Calculated properties

[PBE+D3(BJ)] SnPtSe4 (P2/m): unit-cell parameter a = 5.355 Å, lattice parameter b = 3.823 Å, c-axis lattice parameter = 6.589 Å, ρ_calc = 7.754 g/cc, average nearest-neighbor distance = 2.567 Å, ∠(a, c) of the conventional cell = 90.95 degrees
[GGA-PBEsol] ordered AlP0.2As0.8 (I-4m2), Be at the Al position (site 3 of 3), 1/25 substitution: unit-cell parameter a = 3.969 Å, c-axis lattice parameter = 28.14 Å, average distance from the dopant site to its 4 nearest neighbors = 2.271 Å, atomic volume change ΔΩ/Ω_0 = -1.093 %
[GGA-PBEsol] TiPN3 (C2/c), Si at the P position, 1/8 substitution (remark: doubtful: the cells may differ in a second way, such as a distortion that only some of them made, so their differences needn't come from the stated change): unit-cell parameter a = 9.336 Å, lattice parameter b = 8.666 Å, c-axis lattice parameter = 4.978 Å, atomic volume change ΔΩ/Ω_0 = 0.714 %
[GGA-PBEsol] intermetallic CrCo (P4/mmm): unit-cell parameter a = 2.443 Å, c-axis lattice parameter = 3.492 Å, ρ_calc = 8.841 g/cc, average nearest-neighbor distance = 2.443 Å, closest atom–atom distance = 2.443 Å
[GGA-PBE] GaF3 (R-3c): unit-cell parameter a = 5.114 Å, c-axis lattice parameter = 13.27 Å, ρ_calc = 4.201 g/cc, average nearest-neighbor distance = 1.921 Å, Ga–neighbour distance averaged over the 6 closest atoms = 1.921 Å [observed: a = 5, c = 12.97 Å (VF3 type), density = 4.47 g/cm³ (trigonal, heated in F2 at 630 C)]
[GGA-PBEsol] Ga3PAs2 (Imm2): unit-cell parameter a = 3.950 Å, lattice parameter b = 11.85 Å, c-axis lattice parameter = 5.582 Å, ρ_calc = 4.960 g/cc, average nearest-neighbor distance = 2.388 Å, closest atom–atom distance = 2.356 Å
[GGA-PBEsol] cubic barium titanate (Pm-3m), Nb at the Ti position, 1/8 substitution: unit-cell parameter a = 3.998 Å, average distance from the dopant site to its 6 nearest neighbors = 1.997 Å, atomic volume change ΔΩ/Ω_0 = 1.012 %
[GGA-PBEsol] lanthanum lead chloride (La5Pb3Cl) (P6_3/mcm): unit-cell parameter a = 9.611 Å, c-axis lattice parameter = 6.839 Å
[GGA-PBEsol] NbCrGe (P-62m): unit-cell parameter a = 6.690 Å, c-axis lattice parameter = 3.324 Å, ρ_calc = 8.411 g/cc, average nearest-neighbor distance = 2.499 Å, closest atom–atom distance = 2.389 Å
[r²SCAN] marcasite-type RuP2 (Pnnm), Ge substituting for P, 6.25% Ge: unit-cell parameter a = 5.151 Å, lattice parameter b = 5.912 Å, c-axis lattice parameter = 2.900 Å, average distance from the dopant site to its 4 nearest neighbors = 2.435 Å, atomic volume change ΔΩ/Ω_0 = 1.105 %
[PBE+D3(BJ)] niobium tetrachloride (C2/m): unit-cell parameter a = 11.81 Å, lattice parameter b = 6.808 Å, c-axis lattice parameter = 8.236 Å, ρ_calc = 3.155 g/cc, average nearest-neighbor distance = 2.379 Å, ∠(a, c) of the conventional cell = 131.7 degrees [observed: b = 6.838 Å (powder X-ray diffraction, on the paper's own axes), density = 3.2 g/cm³ (monoclinic, 298 K)]
[GGA-PBE] ordered In0.5Ga0.5N (P3m1), Ge at the Ga position (site 2 of 3), 1/9 substitution: unit-cell parameter a = 3.398 Å, c-axis lattice parameter = 16.76 Å, average distance from the dopant site to its 4 nearest neighbors = 1.953 Å, atomic volume change ΔΩ/Ω_0 = 0.455 %